Computed values

Calculations on a sheet of InGaSSe with hybrid DFT (HSE06) yield a computed smallest valence-to-conduction band gap at the same k-point of 2.214 eV.

With rev-vdW-DF2, we obtain for hexagonal B2NAs (P-6m2) (remark: doubtful) a computed smallest valence-to-conduction band gap at the same k-point of 0.526 eV.

Calculations on orthorhombic TiZrSr2O6 (Amm2) with DFT-PBE yield a computed smallest valence-to-conduction band gap at the same k-point of 2.486 eV.

With HSE06@PBE, we obtain for Cd3HgS4 (P-43m) a computed smallest valence-to-conduction band gap at the same k-point of 1.597 eV.

With PBEsol0, we obtain for orthorhombic SnHfO4 (Pmma) (-3% biaxial strain in the (100) plane) a computed smallest valence-to-conduction band gap at the same k-point of 5.764 eV.

Calculations on Mg2GeSiN4 (P21) with HSE06@PBE yield a computed smallest valence-to-conduction band gap at the same k-point of 5.166 eV.

With r²SCAN+rVV10, we obtain for TiGe2O6 (C222) a computed smallest valence-to-conduction band gap at the same k-point of 4.842 eV.

With GLLB-SC, we obtain for BeBr2 (Ibam) (-3.6% uniaxial strain along [001], other dimensions held) a computed smallest valence-to-conduction band gap at the same k-point of 8.644 eV.

Calculations on tetragonal BeTeO4 (I-4) with DFT (r2SCAN) yield a computed smallest valence-to-conduction band gap at the same k-point of 3.769 eV.

Calculations on orthorhombic GeZr3O8 (Pmmm) with DFT-PBE yield a computed smallest valence-to-conduction band gap at the same k-point of 1.179 eV.

Calculations on rhombohedral ordered Mg0.5Hg0.5S (R3m) (-3.6% biaxial strain in the (0001) plane, other dimensions held) with HSE06@PBE yield a computed smallest valence-to-conduction band gap at the same k-point of 1.899 eV.

With GW (G0W0 from PBE), we obtain for zinc-blende GaP (F-43m) a computed smallest valence-to-conduction band gap at the same k-point of 2.581 eV. Experimentally, GaP (F-43m) has a smallest direct gap of 2.9 eV (sphalerite).

With PBE0, we obtain for trigonal ordered Cd0.5Zn0.5Te (P3m1) a computed smallest valence-to-conduction band gap at the same k-point of 2.191 eV.

Calculations on hexagonal diamond Si (P63/mmc) (+4.5% biaxial strain in the (0001) plane) with optB86b-vdW yield a computed smallest valence-to-conduction band gap at the same k-point of 0.279 eV. In experiments on unstrained Si (phase not stated), the smallest direct gap is 3.4 eV (4 K).

Calculations on monoclinic YSc5N6 (P2/m) with HSE03 yield a computed smallest valence-to-conduction band gap at the same k-point of 0.685 eV.

With PBE+D3(BJ), we obtain for Al2PAs (P3m1) a computed smallest valence-to-conduction band gap at the same k-point of 2.188 eV.

With rev-vdW-DF2, we obtain for Ge2Sc2Te5 (P-3m1) a computed smallest valence-to-conduction band gap at the same k-point of 0.780 eV.

Calculations on HfTi3O8 (C2/m) (+2.25% shear strain between [100] and [010]) with DFT (LDA) yield a computed smallest valence-to-conduction band gap at the same k-point of 1.928 eV.

With PBE+D3(BJ), we obtain for AlB5N6 (P-62m) a computed smallest valence-to-conduction band gap at the same k-point of 3.362 eV.

With SCAN, we obtain for orthorhombic ordered Sn0.75Si0.25O2 (Immm) a computed smallest valence-to-conduction band gap at the same k-point of 2.207 eV.

With HSEsol, we obtain for ZnBi2PbO6 (R3) a computed smallest valence-to-conduction band gap at the same k-point of 2.961 eV.

Calculations on tetragonal SnTiBa2O6 (P4/mmm) (+1.5% uniaxial strain along [100]) with revTPSS yield a computed smallest valence-to-conduction band gap at the same k-point of 2.148 eV.

With GW (G0W0 from LDA), we obtain for wurtzite InP (P63mc) (+4.5% shear strain between [11-20] and [1-100]) a computed smallest valence-to-conduction band gap at the same k-point of 0.890 eV. When InP (P63mc) is measured, the band gap is 1.42 eV (nanostructure, 300 K, photoluminescence).

With HSE06@PBE, we obtain for pyrite-type CdSe2 a computed smallest valence-to-conduction band gap at the same k-point of 1.722 eV.